First-principles data

Crystal	Space group	Theory	Remark	Result	experimental value
monoclinic CsVF4	P2/c	r²SCAN+U	-	band gap pressure coefficient -4.0 meV/GPa; theoretical band gap volume deformation potential 0.16 eV; theoretical dE_g^dir/d ln V 0.13 eV; logarithmic derivative of the magnetic moment with respect to volume 0.04; bulk modulus −V(∂P/∂V) 39.6 GPa	-
monoclinic rhodium pentafluoride	C2/c	r²SCAN+rVV10	-	band gap pressure coefficient -12.7 meV/GPa; theoretical band gap volume deformation potential 0.29 eV; theoretical dE_g^dir/d ln V 0.18 eV; logarithmic derivative of the magnetic moment with respect to volume 0.11; bulk modulus −V(∂P/∂V) 22.4 GPa	-
Sr4SnN4	P-1	r²SCAN	-	band gap pressure coefficient 18.9 meV/GPa; theoretical band gap volume deformation potential -1.39 eV; theoretical dE_g^dir/d ln V -1.52 eV; bulk modulus −V(∂P/∂V) 73.6 GPa	-
orthorhombic KCuHfF7	Cmcm	r²SCAN	-	band gap pressure coefficient -35.2 meV/GPa; theoretical band gap volume deformation potential 2.01 eV; theoretical dE_g^dir/d ln V 2.00 eV; logarithmic derivative of the magnetic moment with respect to volume 0.18; bulk modulus −V(∂P/∂V) 57.0 GPa	-
triclinic strontium hydrogen selenite	P-1	r²SCAN+rVV10	-	band gap pressure coefficient -9.2 meV/GPa; theoretical band gap volume deformation potential 0.26 eV; theoretical dE_g^dir/d ln V -0.54 eV; bulk modulus −V(∂P/∂V) 28.7 GPa	-
sibirskite (CaBO2(OH))	-	r²SCAN	-	band gap pressure coefficient 73.1 meV/GPa; theoretical band gap volume deformation potential -5.26 eV; theoretical dE_g^dir/d ln V -5.29 eV; bulk modulus −V(∂P/∂V) 72.0 GPa	-
orthorhombic Sr2CoInO5	Cmc21	r²SCAN+U	-	band gap pressure coefficient -6.8 meV/GPa; theoretical band gap volume deformation potential 0.59 eV; theoretical dE_g^dir/d ln V 0.26 eV; logarithmic derivative of the magnetic moment with respect to volume 0.06; bulk modulus −V(∂P/∂V) 87.8 GPa	-
rhombohedral LiSr3TaO6	R-3c	r²SCAN	-	band gap pressure coefficient 5.2 meV/GPa; theoretical band gap volume deformation potential -0.53 eV; theoretical dE_g^dir/d ln V -0.53 eV; bulk modulus −V(∂P/∂V) 102 GPa	-
monoclinic AlH2P3O10	P21/c	r²SCAN	-	band gap pressure coefficient 76.4 meV/GPa; theoretical band gap volume deformation potential -3.03 eV; theoretical dE_g^dir/d ln V -3.03 eV; bulk modulus −V(∂P/∂V) 39.7 GPa	-
K3LiPb3O8	R-3m	r²SCAN	-	band gap pressure coefficient 51.6 meV/GPa; theoretical band gap volume deformation potential -3.60 eV; theoretical dE_g^dir/d ln V -3.60 eV; bulk modulus −V(∂P/∂V) 69.9 GPa	-
orthorhombic Na2B2S5	Pnma	r²SCAN	-	band gap pressure coefficient 28.4 meV/GPa; theoretical band gap volume deformation potential -0.45 eV; theoretical dE_g^dir/d ln V -0.43 eV; bulk modulus −V(∂P/∂V) 15.9 GPa	-
Sr-celsian (strontium aluminosilicate)	C2/c	r²SCAN	-	band gap pressure coefficient 45.6 meV/GPa; theoretical band gap volume deformation potential -4.16 eV; theoretical dE_g^dir/d ln V -4.38 eV; bulk modulus −V(∂P/∂V) 91.1 GPa	bulk modulus 84 GPa (monoclinic feldspar, single crystal, single-crystal XRD in diamond-anvil cell)
monoclinic CuAsO4	C2/m	r²SCAN+rVV10	-	band gap pressure coefficient -72.9 meV/GPa; theoretical band gap volume deformation potential 1.71 eV; theoretical dE_g^dir/d ln V 2.29 eV; bulk modulus −V(∂P/∂V) 23.4 GPa	-
orthorhombic CsTmCdTe3	Cmcm	r²SCAN+rVV10	4f levels left out	band gap pressure coefficient -90.5 meV/GPa; theoretical band gap volume deformation potential 1.93 eV; theoretical dE_g^dir/d ln V 0.89 eV; bulk modulus −V(∂P/∂V) 21.3 GPa	-
tetragonal La2SeSF2	P4mm	r²SCAN	-	band gap pressure coefficient -20.1 meV/GPa; theoretical band gap volume deformation potential 1.86 eV; theoretical dE_g^dir/d ln V 1.92 eV; bulk modulus −V(∂P/∂V) 92.6 GPa	-
rhombohedral Mg2Cr3VS8	R-3m	r²SCAN	-	band gap pressure coefficient -15.9 meV/GPa; theoretical band gap volume deformation potential 1.39 eV; theoretical dE_g^dir/d ln V 1.16 eV; logarithmic derivative of the magnetic moment with respect to volume 0.34; bulk modulus −V(∂P/∂V) 87.4 GPa	-
Y2MgTe4	C2/m	r²SCAN+rVV10	-	band gap pressure coefficient -95.0 meV/GPa; theoretical band gap volume deformation potential 3.76 eV; theoretical dE_g^dir/d ln V 3.56 eV; bulk modulus −V(∂P/∂V) 39.5 GPa	-
CdSbP	C2	r²SCAN+rVV10	-	band gap pressure coefficient -41.0 meV/GPa; theoretical band gap volume deformation potential 1.67 eV; theoretical dE_g^dir/d ln V -2.77 eV; bulk modulus −V(∂P/∂V) 40.6 GPa	-
monoclinic antimony trisulfide	C2/m	r²SCAN+rVV10	-	band gap pressure coefficient -177 meV/GPa; theoretical band gap volume deformation potential 2.79 eV; theoretical dE_g^dir/d ln V 2.81 eV; bulk modulus −V(∂P/∂V) 15.8 GPa	Sb2S3 (Pnma): pressure slope of the gap -70 meV/GPa, bulk modulus 27.2 GPa (300 K, synchrotron powder XRD)
orthorhombic dinitrogen trioxide	P212121	r²SCAN+rVV10	-	band gap pressure coefficient -37.4 meV/GPa; theoretical band gap volume deformation potential 0.39 eV; theoretical dE_g^dir/d ln V 0.32 eV; bulk modulus −V(∂P/∂V) 10.4 GPa	-
monoclinic C2H2BNF4	P21	r²SCAN+rVV10	-	band gap pressure coefficient -44.6 meV/GPa; theoretical band gap volume deformation potential 0.64 eV; theoretical dE_g^dir/d ln V 0.50 eV; bulk modulus −V(∂P/∂V) 14.4 GPa	-
triclinic Sc3TiO6	P-1	r²SCAN+U	-	band gap pressure coefficient -13.7 meV/GPa; theoretical band gap volume deformation potential 2.53 eV; theoretical dE_g^dir/d ln V 2.98 eV; logarithmic derivative of the magnetic moment with respect to volume 0.18; bulk modulus −V(∂P/∂V) 185 GPa	-
La2AlRhO6	Fm-3m	r²SCAN	-	band gap pressure coefficient 19.8 meV/GPa; theoretical band gap volume deformation potential -4.14 eV; theoretical dE_g^dir/d ln V -4.14 eV; bulk modulus −V(∂P/∂V) 209 GPa	-
type-II clathrate silicon	-	r²SCAN	-	band gap pressure coefficient -24.7 meV/GPa; theoretical band gap volume deformation potential 2.05 eV; theoretical dE_g^dir/d ln V 0.91 eV; bulk modulus −V(∂P/∂V) 82.7 GPa	Si (diamond, Fd-3m): pressure slope of the gap -14 meV/GPa (290 K), bulk modulus 99 GPa